How well do first-principles methods describe hexagonal antiperovskite Ba3NBi?

Lattice constant a: lab: 7.611 Å (2H, BaNiO3 type); 7.613 Å (Guinier powder XRD) | calculated: PBE 7.765 Å; PBEsol 7.579 Å; HSE06 7.689 Å
Lattice constant c: lab: 6.679 Å (2H, BaNiO3 type); 6.681 Å (Guinier powder XRD) | calculated: HSE06 6.707 Å; PBE 6.8 Å; PBEsol 6.652 Å